Q: What does r2SCAN shifted to the HSE06 gap give for β-cadmium diphosphide?
A: The n(0) is 2.91, the ion-clamped dielectric constant is 8.45, the index of refraction at 589 nm is 3.29, the long-wavelength birefringence is 0.059, the birefringence value (Δn) at λ = 589 nm is 0.098 and the direct absorption onset at α = 1 μm⁻¹ is 2.45 eV.
Experiment gives it a refractive index of 3.422 (single crystal, at 632.8 nm, in the basal plane, 293 K). Experiment gives CdP2 (tetragonal) an electronic permittivity of 8.1 (single crystal, in the basal plane, 300 K, infrared reflectivity oscillator fit).

Task: estimate the r2SCAN+U shifted to the HSE06 gap result for MnAl2TeO8 (space group Cmmm).
Answer: n(0) 2.09, ion-clamped dielectric constant 4.36, index of refraction at 589 nm 2.16, long-wavelength birefringence 0.185, birefringence value (Δn) at λ = 589 nm 0.218 and Abbe coefficient 19

Q: What does r2SCAN shifted to the HSE06 gap give for tetragonal AlZn₂CuS₄ (space group I4̄2m)?
A: The n(0) is 2.31, the ion-clamped dielectric constant is 5.35, the index of refraction at 589 nm is 2.41, the long-wavelength birefringence is 0.007, the birefringence value (Δn) at λ = 589 nm is 0.007 and the Abbe coefficient is 18.

Task: estimate the r2SCAN+rVV10 shifted to the HSE06 gap result for monoclinic BiY₂Tl₃Se₆ (space group C2/m).
Answer: n(0) 3.05, ion-clamped dielectric constant 9.32, index of refraction at 589 nm 3.64, long-wavelength birefringence 0.088, birefringence value (Δn) at λ = 589 nm 0.199 and direct absorption onset at α = 1 μm⁻¹ 2.17 eV

Task: estimate the r2SCAN+rVV10 shifted to the HSE06 gap result for monoclinic ReTl₂O₂F₄ (space group C2/m).
Answer: n(0) 2.01, ion-clamped dielectric constant 4.02, index of refraction at 589 nm 2.06, long-wavelength birefringence 0.419, birefringence value (Δn) at λ = 589 nm 0.473 and Abbe coefficient 24

Q: What does r2SCAN shifted to the HSE06 gap give for Y4TiO4Se4 (space group C2/m)?
A: The n(0) is 2.67, the ion-clamped dielectric constant is 7.13, the index of refraction at 589 nm is 2.34, the long-wavelength birefringence is 0.612, the birefringence value (Δn) at λ = 589 nm is 0.717 and the direct absorption onset at α = 1 μm⁻¹ is 1.31 eV.

Task: estimate the r2SCAN shifted to the HSE06 gap result for monoclinic Sc₂Lu₄C₃S₃ (space group C2/c).
Answer: n(0) 3.38, ion-clamped dielectric constant 11.5, index of refraction at 589 nm 3.38, long-wavelength birefringence 0.396, birefringence value (Δn) at λ = 589 nm 0.354 and direct absorption onset at α = 1 μm⁻¹ 1.09 eV

Q: What does r2SCAN shifted to the HSE06 gap give for tetragonal bismuth oxysulfide (space group I4/mmm)?
A: The n(0) is 3.01, the ion-clamped dielectric constant is 9.08, the index of refraction at 589 nm is 3.39, the long-wavelength birefringence is 0.248, the birefringence value (Δn) at λ = 589 nm is 0.430 and the direct absorption onset at α = 1 μm⁻¹ is 2.49 eV.

Task: estimate the r2SCAN shifted to the HSE06 gap result for hexagonal barium zinc orthosilicate (space group P6₃).
Answer: n(0) 1.70, ion-clamped dielectric constant 2.89, index of refraction at 589 nm 1.72, long-wavelength birefringence 0.014, birefringence value (Δn) at λ = 589 nm 0.015 and Abbe coefficient 57

Q: What does r2SCAN+U shifted to the HSE06 gap give for Mg14ZnFeO16 (space group Pmmm)?
A: The n(0) is 1.76, the ion-clamped dielectric constant is 3.11, the index of refraction at 589 nm is 1.79, the long-wavelength birefringence is 0.013, the birefringence value (Δn) at λ = 589 nm is 0.015 and the Abbe coefficient is 48.

Task: estimate the r2SCAN+rVV10 shifted to the HSE06 gap result for NbSeCl3 (space group P2/c).
Answer: n(0) 2.34, ion-clamped dielectric constant 5.49, index of refraction at 589 nm 2.59, long-wavelength birefringence 0.301, birefringence value (Δn) at λ = 589 nm 0.468 and direct absorption onset at α = 1 μm⁻¹ 2.17 eV

Q: What does r2SCAN shifted to the HSE06 gap give for rhombohedral EuC₂O₂N₂ (space group R3c)?
A: The n(0) is 2.09, the ion-clamped dielectric constant is 4.38, the index of refraction at 589 nm is 2.78, the long-wavelength birefringence is 0.373, the birefringence value (Δn) at λ = 589 nm is 0.630 and the direct absorption onset at α = 1 μm⁻¹ is 2.17 eV.

Q: What does r2SCAN+rVV10 shifted to the HSE06 gap give for orthorhombic Tl₂NaF₃ (space group Immm)?
A: The n(0) is 2.07, the ion-clamped dielectric constant is 4.30, the index of refraction at 589 nm is 2.25, the long-wavelength birefringence is 0.290, the birefringence value (Δn) at λ = 589 nm is 0.530 and the direct absorption onset at α = 1 μm⁻¹ is 2.54 eV.

Task: estimate the r2SCAN+rVV10 shifted to the HSE06 gap result for AgAlSnSe4 (space group I-4).
Answer: n(0) 2.64, ion-clamped dielectric constant 6.96, index of refraction at 589 nm 3.06, long-wavelength birefringence 0.017, birefringence value (Δn) at λ = 589 nm 0.142 and direct absorption onset at α = 1 μm⁻¹ 2.12 eV

Q: What does r2SCAN+rVV10 shifted to the HSE06 gap give for rhombohedral Bi₂Ba₃Te₂S₄ (space group R3̄m)?
A: The n(0) is 3.02, the ion-clamped dielectric constant is 9.14, the index of refraction at 589 nm is 4.01, the long-wavelength birefringence is 0.202, the birefringence value (Δn) at λ = 589 nm is 0.899 and the direct absorption onset at α = 1 μm⁻¹ is 1.56 eV.

Task: estimate the r2SCAN shifted to the HSE06 gap result for cubic AmKFr₂F₆ (space group Fm3̄m).
Answer: n(0) 1.50, ion-clamped dielectric constant 2.24, index of refraction at 589 nm 1.51, Abbe coefficient 90, direct absorption onset at α = 1 μm⁻¹ 7.42 eV and computed absorption onset relative to the band gap 3.73 eV

Task: estimate the r2SCAN+U shifted to the HSE06 gap result for MgCoMnF6 (space group P-31c).
Answer: n(0) 1.48, ion-clamped dielectric constant 2.18, index of refraction at 589 nm 1.49, long-wavelength birefringence 0.020, birefringence value (Δn) at λ = 589 nm 0.021 and Abbe coefficient 77

Q: What does r2SCAN+rVV10 shifted to the HSE06 gap give for monoclinic BiDy₂K₃Te₆ (space group C2/m)?
A: The n(0) is 2.70, the ion-clamped dielectric constant is 7.28, the index of refraction at 589 nm is 3.06, the long-wavelength birefringence is 0.226, the birefringence value (Δn) at λ = 589 nm is 0.384 and the Abbe coefficient is 5.1.

Q: What does r2SCAN shifted to the HSE06 gap give for RbMgBe3F9 (space group P-6c2)?
A: The n(0) is 1.34, the ion-clamped dielectric constant is 1.80, the index of refraction at 589 nm is 1.34, the long-wavelength birefringence is 0.003, the birefringence value (Δn) at λ = 589 nm is 0.003 and the Abbe coefficient is 140.

Task: estimate the r2SCAN shifted to the HSE06 gap result for rhombohedral Rb₂SrSe₂O₆ (space group R3̄m).
Answer: n(0) 1.71, ion-clamped dielectric constant 2.91, index of refraction at 589 nm 1.73, long-wavelength birefringence 0.127, birefringence value (Δn) at λ = 589 nm 0.137 and Abbe coefficient 42

Q: What does r2SCAN shifted to the HSE06 gap give for cubic MgS₂ (space group Pa3̄)?
A: The n(0) is 2.25, the ion-clamped dielectric constant is 5.06, the index of refraction at 589 nm is 2.33, the Abbe coefficient is 21, the direct absorption onset at α = 1 μm⁻¹ is 4.00 eV and the computed absorption onset relative to the band gap is 0.47 eV.

Q: What does r2SCAN shifted to the HSE06 gap+SOC give for triclinic C₄H₁₄Br₄N₂Pb (space group P1̄)?
A: The n(0) is 1.89, the ion-clamped dielectric constant is 3.56, the index of refraction at 589 nm is 2.00, the long-wavelength birefringence is 0.040, the birefringence value (Δn) at λ = 589 nm is 0.087 and the direct absorption onset at α = 1 μm⁻¹ is 2.44 eV.

Task: estimate the r2SCAN+rVV10 shifted to the HSE06 gap result for K2ZnBr3Cl (space group P21/m).
Answer: n(0) 1.70, ion-clamped dielectric constant 2.90, index of refraction at 589 nm 1.73, long-wavelength birefringence 0.012, birefringence value (Δn) at λ = 589 nm 0.013 and Abbe coefficient 37

Q: What does r2SCAN shifted to the HSE06 gap give for WMoO6 (space group P21/c)?
A: The n(0) is 2.87, the ion-clamped dielectric constant is 8.26, the index of refraction at 589 nm is 3.53, the long-wavelength birefringence is 0.042, the birefringence value (Δn) at λ = 589 nm is 0.048 and the direct absorption onset at α = 1 μm⁻¹ is 2.00 eV.

Task: estimate the r2SCAN shifted to the HSE06 gap result for trigonal AlCaLiH₆ (space group P3̄1c).
Answer: n(0) 1.85, ion-clamped dielectric constant 3.41, index of refraction at 589 nm 1.90, long-wavelength birefringence 0.015, birefringence value (Δn) at λ = 589 nm 0.019 and Abbe coefficient 23

Task: estimate the r2SCAN shifted to the HSE06 gap result for triclinic Rb₂Rh(NO₃)₅·H₂O (space group P1̄).
Answer: n(0) 1.68, ion-clamped dielectric constant 2.83, index of refraction at 589 nm 1.72, long-wavelength birefringence 0.098, birefringence value (Δn) at λ = 589 nm 0.106 and Abbe coefficient 29

Q: What does r2SCAN+U shifted to the HSE06 gap give for LiMn(CO3)2 (space group P-1)?
A: The n(0) is 1.87, the ion-clamped dielectric constant is 3.49, the index of refraction at 589 nm is 1.93, the long-wavelength birefringence is 0.417, the birefringence value (Δn) at λ = 589 nm is 0.489 and the Abbe coefficient is 15.

Task: estimate the r2SCAN+U shifted to the HSE06 gap result for tetragonal VNbAlO₆ (space group P4₂nm).
Answer: n(0) 2.28, ion-clamped dielectric constant 5.20, index of refraction at 589 nm 2.37, long-wavelength birefringence 0.056, birefringence value (Δn) at λ = 589 nm 0.052 and Abbe coefficient 18

Task: estimate the r2SCAN shifted to the HSE06 gap result for monoclinic SrCF (space group C2/m).
Answer: n(0) 1.67, ion-clamped dielectric constant 2.80, index of refraction at 589 nm 1.70, long-wavelength birefringence 0.155, birefringence value (Δn) at λ = 589 nm 0.172 and Abbe coefficient 39

Q: What does r2SCAN shifted to the HSE06 gap give for hexagonal ReRb₃F₈ (space group P6₃mc)?
A: The n(0) is 1.52, the ion-clamped dielectric constant is 2.31, the index of refraction at 589 nm is 1.53, the long-wavelength birefringence is 0.011, the birefringence value (Δn) at λ = 589 nm is 0.012 and the Abbe coefficient is 68.

Task: estimate the r2SCAN shifted to the HSE06 gap result for tetragonal gadolinium vanadate (space group I4₁/a).
Answer: n(0) 2.18, ion-clamped dielectric constant 4.76, index of refraction at 589 nm 2.25, long-wavelength birefringence 0.101, birefringence value (Δn) at λ = 589 nm 0.113 and Abbe coefficient 25

Q: What does r2SCAN shifted to the HSE06 gap give for RbCuPdSe5 (space group P21/m)?
A: The n(0) is 2.93, the ion-clamped dielectric constant is 8.59, the index of refraction at 589 nm is 4.02, the long-wavelength birefringence is 0.176, the birefringence value (Δn) at λ = 589 nm is 1.009 and the direct absorption onset at α = 1 μm⁻¹ is 1.85 eV.